Calculated properties

[MACE-MPA-0 (machine-learned potential)] rock-salt MgSe: volume = 20.8 Å³ per atom
[PBEsol] Ba3B2As4 (P212121), under biaxial strain of +2% in the (010) plane, other dimensions fixed (remark: doubtful): electron effective mass = 0.80 electron masses
[PBE+D3(BJ)] beta-NaS, (0001)-plane biaxial strain: +2% (remark: doubtful): hole mass (harmonic mean over directions) = 0.969 m_e
[MACE-MPA-0 (machine-learned potential)] PdNi2 (Immm): shear modulus (Hill average) = 72.95 GPa, Young's modulus (Hill average) = 193.0 GPa, Poisson's ratio (Hill average) = 0.323, longitudinal speed of sound in a polycrystal = 5.314 km/s, transverse speed of sound in a polycrystal = 2.717 km/s, elastic Debye temperature = 390.1 K
[PBE+D3(BJ)] TiSn3S3Se5 (P3m1), +1% biaxial strain in the (0001) plane (remark: doubtful: the gap is so narrow that the bands may be inverted): electron effective mass = 0.75 electron masses
[r²SCAN+D3(BJ)] Sn2S3Se (Cm), P = 3 GPa (remark: doubtful): electron effective mass = 0.31 electron masses
[PBEsol] Nb4VC5 (R-3m), (11-20)-plane biaxial strain: +2%: calculated band gap = 0.00 eV
[PBE] HfZr3O8 (P-4m2): formation energy = -3.44 eV per atom
[HSE06@PBE] MgSn2ZnO4 (P4mm): calculated smallest direct gap = 2.112 eV
[PBE] Ga2AsSb (P-4m2), P = 1 GPa: volume = 21.5 Å³ per atom
[MS2] LiRhIn2 (Fm-3m) (remark: doubtful: it includes the strain energy of another functional's geometry): formation energy = -0.48 eV per atom
[LDA] ScMn2 (P63/mmc): formation energy = -0.20 eV per atom
[PBEsol] hcp Ta (P63/mmc): density = 16.57 g/cm³, mean distance to the nearest neighbour = 2.870 Å, lattice constant a = 2.870 Å, lattice constant c = 5.085 Å, shortest distance from Ta to another atom = 2.870 Å; vs observed: Ta (Im-3m): density = 16600 kg/m³ (at STP)
[LDA (VWN)] layered hexagonal AlN, P = 10 GPa (remark: doubtful: it includes the strain energy of another functional's geometry): enthalpy relative to the wurtzite structure = 50.20 meV/atom
[HSE06@PBE] Hg4GeS6 (Cc), -1.5% biaxial strain in the (001) plane: calculated band gap = 1.13 eV
[PBEsol] Ta2TiVC4 (Pmmm): longest distance from C to its first shell of neighbours = 2.188 Å
[MACE-MPA-0 (machine-learned potential)] Mg2ScTa (Pmm2), (001)-plane biaxial strain: -1%: energy relative to the unstrained cell = 1.458 meV/atom, mean in-plane stress, positive in tension = -1.147 GPa
[HSE06] tetradymite-type Sb2SeTe2 (R-3m), [11-20], [0001] shear strain component = +1.5% (remark: doubtful: the step to a band edge, which was taken from another method's bands, may not hold here): calculated band gap = 0.00 eV; vs observed: unstrained Sb2SeTe2 (R-3m): band gap = 0.34 eV (296 K, optical transmission)
[PBE] CaTaO3 (Pm-3m): volume = 12.8 Å³ per atom
[HSE06@PBE] AlB2N3 (Cm), -2.4% biaxial strain in the (001) plane: calculated band gap = 4.46 eV
[PBEsol] CuPt-ordered In2AsSb (R3m), +1.5% biaxial strain in the (10-10) plane (remark: doubtful): density of states within about 0.2 eV of the Fermi level = 0.039 states/eV per atom
[r2SCAN] AuHg (P63/mmc): density of states within about 0.2 eV of the Fermi level = 0.226 states/eV per atom, mean Fermi velocity = 12.14 10⁵ m/s
[PBE] Y3LuO6 (R3), under biaxial strain of +3.6% in the (0001) plane, other dimensions fixed: electron effective mass = 0.45 electron masses
[PBE] W2MoN3 (P3m1), (0001)-plane biaxial strain: +1%: lattice constant a = 2.960 Å, lattice constant c = 19.04 Å, density = 11.62 g/cm³, mean distance to the nearest neighbour = 1.993 Å, shortest distance from Mo to its first shell of neighbours = 1.979 Å, longest distance from Mo to its first shell of neighbours = 2.063 Å
[PET-OMat-S+D3(BJ) (machine-learned potential)] Sc2GaIn3N6 (Cm), (100)-plane biaxial strain: -3%: energy relative to the unstrained cell = 21.20 meV/atom, mean in-plane stress, positive in tension = -6.690 GPa
[RPBE] BiSbSe2Te, freestanding sheet, uniaxial strain ε_xx = +4%, x ∥ shortest lattice vector: ionization energy = 5.29 eV
[r2SCAN] Ti2SiGe3 (Cm), constrained to the Sn2SiGe3 lattice: mean distance to the nearest neighbour = 2.574 Å, mean distance from the Ti site to its 4 nearest neighbours = 2.670 Å
[LDA] cubic perovskite LaAlO3, under biaxial strain of +2.25% in the (001) plane, other dimensions fixed: lowest optical phonon at the zone centre (negative if imaginary) = 120.2 cm⁻¹
[EAM (force field)] FePtNi6 (Cmcm), (010)-plane biaxial strain: -0.75%: energy relative to the unstrained cell = 1.336 meV/atom, mean in-plane stress, positive in tension = -2.580 GPa
[HSE06@PBE] Al4Sb3P (P-43m), (001)-plane biaxial strain: -1%: calculated smallest direct gap = 1.450 eV
[PET-MAD-S 1.6 (machine-learned potential)] Pb2ZrGeO6 (Amm2), (100)-plane biaxial strain: -3.6%: energy relative to the unstrained cell = 17.06 meV/atom, mean in-plane stress, positive in tension = -5.907 GPa
[PET-MAD-S 1.6 (machine-learned potential)] Hf2ZrC3 (I4/mmm): volume = 12.7 Å³ per atom